We ran LAK on CrSi (P213) and found that its cell volume per atom is 13 Å3/atom. As measured, CrSi (P213) has a volume of 12.33 Å³/atom (diffraction).

We ran DD-r²SCANH with spin-orbit coupling on yellow-phase cesium tin iodide (lattice parameters and atomic positions from r2SCAN+rVV10) and found that its calculated E_g is 3.1 eV.

When cesium silver bismuth chloride double perovskite is calculated with LAK, the cell volume per atom is 32 Å3/atom. As measured, it has a volume of 31.43 Å³/atom (293 K, diffraction).

We ran optB88-vdW on orthorhombic potassium cyanide (Pmmn) and found that its cell volume per atom is 22 Å3/atom.

We ran LDA on Ba2GdInTe5 (Cmc21) and found that its lattice parameter a is 4.483 Å, its unit-cell parameter b is 19.773 Å and its unit-cell parameter c is 13.758 Å. In experiments on it, a = 4.501 Å (153 K, X-ray diffraction, on the paper's own axes).

When ZrIr (Pm-3m) is calculated with PBEsol, the lattice parameter a is 3.268 Å. In experiments on ZrIr (Pm-3m), a = 3.318 Å (diffraction).

When B2 thallium chloride (lattice parameters and atomic positions from r2SCAN+rVV10) is calculated with HISS, the calculated smallest direct gap is 3.00 eV. As measured, it has a smallest direct gap of 3.42 eV.

We ran BEEF-vdW on PrPt (Pnma) and found that its formation energy is -1.1 eV/atom. As measured, PrPt (Cmcm) has a formation enthalpy of -206.9 kJ/mol (298 K, high temperature calorimetry).

We ran r²SCAN+D3 on zinc-blende mercury selenide (F-43m) and found that its bulk elastic modulus is 53 GPa. When HgSe (F-43m) is measured, the bulk modulus is 51.7 GPa (zincblende).

We ran r²SCANh on chalcopyrite cadmium germanium arsenide and found that its formation energy is -0.2 eV/atom. Experimentally, it has a formation enthalpy of -64.8 kJ/mol, or -0.168 eV/atom.

We ran HSEsol on ZrS3 (P21/m) and found that its cell volume per atom is 21 Å3/atom.

When B2 ScIr (Pm-3m) is calculated with AM05, the lattice parameter a is 3.185 Å. In experiments on it, a = 3.205 Å (CsCl type).

We ran BLYP on CsNO3 (cesium nitrate) (P31) and found that its formation energy is -0.9 eV/atom. In experiments on it, the formation enthalpy is -118.11 kcal/mol (298 K).

We ran rev-vdW-DF2 on hexagonal sodium antimonide (P63/mmc) and found that its lattice parameter a is 5.332 Å and its unit-cell parameter c is 9.475 Å. In the lab, it shows a = 5.36, c = 9.5 Å (α, hexagonal).

When HgSO4 (mercuric sulfate) (Pmn21) is calculated with optB86b-vdW, the formation energy is -1.1 eV/atom. Measurements on it find a formation enthalpy of -707.4 kJ/mol (powder, standard thermochemical table).

When 2H-gallium(II) sulfide is calculated with vdW-DF3-opt2, the isotropic modulus of rigidity is 22.3 GPa, the polycrystalline Young's modulus E is 55.3 GPa, the isotropic transverse contraction ratio is 0.239, the elastic stiffness coefficient c11 is 111 GPa, the elastic stiffness coefficient c12 is 28.8 GPa and the elastic stiffness coefficient c13 is 10.7 GPa. In the lab, it shows a C11 of 155 GPa (β, neutron scattering), a C12 of 35.7 GPa (single crystal) and a C13 of 15 GPa (β, single crystal, Brillouin scattering).

When rock-salt CrN (Fm-3m) is calculated with OFR2, the bulk elastic modulus is 270 GPa. Measurements on it find a bulk modulus of 257 GPa (powder, 300 K, synchrotron X-ray diffraction in a large-volume press).

When Ca2CuO3 (dicalcium cuprate) (Immm) is calculated with rev-vdW-DF2, the Cu spin moment is 0.24 μ_B. In the lab, Ca2CuO3 (Immm) shows an ordered moment of 0.09 μB (quasi one-dimensional corner-sharing Cu-O chain structure, single crystal, for Cu, zero-field muon spin relaxation).

We ran rVV10 on kagome metal CsTi3Bi5 and found that its isotropic modulus of rigidity is 16.3 GPa, its polycrystalline Young's modulus E is 41.4 GPa, its isotropic transverse contraction ratio is 0.274, its elastic stiffness coefficient c11 is 82.0 GPa, its elastic stiffness coefficient c12 is 35.7 GPa and its elastic stiffness coefficient c13 is 16.0 GPa.

When TlAsSe2 (P21/c) is calculated with vdW-DF2, the cell volume per atom is 33 Å3/atom. Experimentally, it has a volume of 27.29 Å³/atom (293 K, diffraction).

When La2ZrS5 (Pnma) is calculated with r2SCAN, the formation energy is -2.3 eV/atom.

We ran r²SCANh on orthorhombic gadolinium manganite and found that its cell volume per atom is 12 Å3/atom. In experiments on it, the volume is 11.59 Å³/atom (diffraction).

When K2Si2O5 (Cc) is calculated with revPBE (remark: it relaxed far from the starting structure), the cell volume per atom is 17 Å3/atom. In the lab, it shows a volume of 15.15 Å³/atom (150 K, diffraction).

We ran MS2 on Rb3Sb2Br9 (P-3m1) and found that its lattice parameter a is 7.862 Å and its unit-cell parameter c is 9.723 Å. As measured, Rb3Sb2Br9 (P-3m1) has a = 7.939, c = 9.718 Å (diffraction).